WMoGeSi3 in P4/mmm; hybrid DFT (HSE06); V/N: 13.7 Å³ per atom
pyrite-type SiO2 in Pa-3, at 1.5 GPa; DFT (r2SCAN); static εr: 14.2; vs observed: SiO2 (amorphous, silica glass) at ambient pressure: static permittivity = 3.8 (298 K)
CsAgBr2 in R-3m; PET-OMat-S (machine-learned potential); V/N: 34.9 Å³ per atom; vs observed: CsAgBr2 (Cmcm): volume = 33.86 Å³/atom (diffraction)
La2PtGa in P4/mmm; PET-OMat-S (machine-learned potential); C44: 16.84 GPa; ν (Hill average): 0.353; longitudinal wave speed cL in a polycrystal: 3.199 km/s; S-wave velocity of the polycrystalline material: 1.525 km/s; Debye temperature from elastic constants: 172.6 K
BaSrBiAsO6 in R3; PET-OMat-S (machine-learned potential); V/N: 14.6 Å³ per atom
CuHg2InTe4 in Cm; DFT (r2SCAN); polycrystalline shear modulus in the Voigt-Reuss-Hill approximation: 16.45 GPa; E_VRH: 43.67 GPa; ν (Hill average): 0.328; longitudinal wave speed cL in a polycrystal: 3.049 km/s; S-wave velocity of the polycrystalline material: 1.544 km/s; Debye temperature from elastic constants: 161.0 K
Sc4SnO8 in C2/m, fixed Sc4GeO8 cell; hybrid DFT (HSE06); calculated smallest valence-to-conduction band gap at the same k-point: 5.946 eV
GaAlBNAs2 in Cm; WC; V/N: 16.0 Å³ per atom
chalcopyrite silver aluminum telluride, -1.6% axial strain in the [110] direction; DFT (PBEsol); V/N: 29.7 Å³ per atom; vs observed: unstrained AgAlTe2 (I-42d): volume = 29.31 Å³/atom (diffraction)
ScAg5 in P4/mmm; SCAN; DOS within ~0.2 eV of EF: 0.389 states/eV per atom
ScAl3O6 in P-6m2; SevenNet-l3i5 (machine-learned potential) (remark: without LO-TO splitting); highest optical phonon frequency at Γ: 844 1/cm
AlNiCu2 in Pmm2; PET-OMat-S (machine-learned potential); lowest zone-center optical phonon frequency (negative if imaginary): 149.1 1/cm
CaRuIrSi2 in I-4m2; LAK; calculated band gap: 0.00 eV
LaHfIr2 in P4/mmm; HISS; K0: 160 GPa
Na2MnSnS4 in I-4, biaxially strained by +2% in the (001) plane; r²SCAN+rVV10 (remark: doubtful: it relaxed to a cell whose proportions differ from the given one's by over 8%); magnetic moment: 0.00 μB per atom
titanium monosilicide (TiSi) in P21/m; HSE12s; V/N: 14.5 Å³ per atom
AgCuZnSiTe4 in I-4; DFT (PBEsol); hole effective mass mh* harmonically averaged over directions: 0.142 m₀; polycrystalline shear modulus in the Voigt-Reuss-Hill approximation: 21.72 GPa; E_VRH: 57.53 GPa; C11: 73.54 GPa; C12: 44.36 GPa; C13: 45.72 GPa
TiSi2C3 in P3m1; DFT (PBEsol); hole effective mass mh* harmonically averaged over directions: 0.748 m₀; polycrystalline shear modulus in the Voigt-Reuss-Hill approximation: 80.89 GPa; E_VRH: 213.8 GPa; C11: 389.7 GPa; C12: 113.3 GPa
AuS2Cl in C2221, fixed AuS2Br cell; r²SCAN+D3(BJ) (remark: without LO-TO splitting); highest optical phonon frequency at Γ: 643 1/cm
InGaSSe in R3m, -3% biaxial strain in the (0001) plane; rev-vdW-DF2; V/N: 24.5 Å³ per atom
TiPt2Ge3 in Pm; hybrid DFT (HSE06); calculated band gap: 0.00 eV
PtAgCuAl3 in Pmm2; hybrid DFT (HSE06); formation energy: -0.36 eV atom⁻¹
Li6NBr3 in P-3m1; DFT (PBEsol); formation energy: -1.18 eV atom⁻¹
Si7C in Pm, fixed Ge7C cell; HSE12s (remark: doubtful); calculated band gap: 0.22 eV